Computed values

mBJ predicts that TiO2-II [Pbcn] has a calculated band gap of 3.52 eV. Measurements on TiO2 (Pbcn) find a band gap of 3.18 eV (powder, nanostructure, valence-loss EELS and UV-VIS diffuse reflectance).
MACE-MPA-0+D3(BJ) (machine-learned potential) gives YCuOS [P4/nmm] an atomic volume of 14.8 Å^3/atom.
non-SCC DFTB (tight binding) gives the SiC(010) surface [Amm2] (15.7 Å slab) a surface energy σ of 2.05 J/m². As measured, SiC (hexagonal, P63mc) has a mean surface energy of 3 J/m².
r2SCAN+rVV10 predicts that Mn_Cr in Hf2CrN3 [P-3m1] (1 in every 8 substituted) has a DOS near E_F (about ±0.4 eV) of 0.259 states/eV per atom, a DOS spin polarization near E_F of -23.88 %, a total spin moment m_s of the cell of 19.39 Bohr magnetons and a maximum spin magnetic moment on a single atom of 4.030 Bohr magnetons.
hybrid DFT (HSE06) gives Zr_Pt in pyrite-type PtN2 (1 in every 8 substituted) (remark: doubtful: it includes the strain energy of another functional's geometry) a substitution energy of -2.09 eV.
hybrid DFT (HSE06) gives the MgLa2MnO6(11-20) surface [R-3] (11.0 Å slab) an electron affinity (EA) of 3.75 eV.
hybrid DFT (HSE06) predicts that the (110) surface of PdAsO4 [I41md] (6.9 Å film) has a DOS near E_F (about ±0.2 eV) of 0.330 states/eV per atom.
DFT-PBEsol gives the ScPd2In2(0001) surface [P-3m1] (5.5 Å slab) a work function Φ of 4.29 eV.
hybrid DFT (HSE06) predicts that a sheet of W2SeTe3 [P2/m] (2 layers) has a VBM depth below vacuum of 4.82 eV.
DFT (LDA) gives a neutral N vacancy (next to 4 Ga) in InGaN2 [P-4m2] (32-atom cell) (remark: doubtful) a total spin moment m_s of the cell of 0.005 Bohr magnetons and a maximum spin magnetic moment on a single atom of 0.000 Bohr magnetons.
DFT-PBEsol predicts that the LaRhNiAl2(100) surface [P4/nmm] (6.4 Å slab) (remark: doubtful) has a DOS near E_F (about ±0.2 eV) of 0.793 states/eV per atom.
HSE12s predicts that Ca_Sr in Sr2IrAuC [P4/mmm] (1 in every 12 substituted) has a DOS near E_F (about ±0.4 eV) of 0.299 states/eV per atom.
r2SCAN+D4 gives the Cd2HgO3(10-10) surface [R-3m] (5.9 Å slab) a calculated direct band gap of 0.307 eV.
r2SCAN+rVV10 gives As2Sb2Te3 [C2/m] a DOS near E_F (about ±0.4 eV) of 0.179 states/eV per atom.
MS-PBEl predicts that a (001)-oriented film of ZrTiSi (roughly 7 angstroms thick, using the ordered phase's crystallographic axes) has a DOS near E_F (about ±0.2 eV) of 1.049 states/eV per atom.
r2SCAN+rVV10 gives a neutral Li vacancy (site 5 of 5) in Li3VF6 [C2/c] (60-atom cell, from the pure elements) a formation energy E_f of 3.73 eV.
DFT (LDA) predicts that Pt2Ag [P-3m1] has a DOS near E_F (about ±0.2 eV) of 1.042 states/eV per atom and a mean carrier speed at the Fermi energy of 4.413 10⁵ m/s.
DFT-PBEsol gives Cs4F3Br [Pmmm] an atomic volume of 32.2 Å^3/atom.
SOGGA predicts that TiSn2TaSe8 [P2/m] has a DOS near E_F (about ±0.4 eV) of 0.365 states/eV per atom.
DFT-PBEsol gives the SrSeO4(001) surface [I4_1/a] (9.1 Å slab) a surface energy σ of 0.40 J/m².
DFT-PBEsol gives Va_Sn× (site 1 of 3) in Ba2MnPt3Sn4 [P-4m2] (relative to the pure elements, supercell of 30 atoms) a formation energy E_f of 2.27 eV.
r2SCAN+D3(BJ) gives VSnSe4 [C2/m] a DOS near E_F (about ±0.4 eV) of 0.392 states/eV per atom, a DOS spin polarization near E_F of 59.21 % and a maximum spin magnetic moment on a single atom of 1.376 Bohr magnetons.
hybrid DFT (HSE06) predicts that LiCuIn4AsPS4 [Pmn21] has a calculated band gap of 1.21 eV.
DFT (r2SCAN) gives the (11-20) surface of Mg2Pb2SnS5 [R3m] (3.9 Å film) an electron affinity (EA) of 2.64 eV.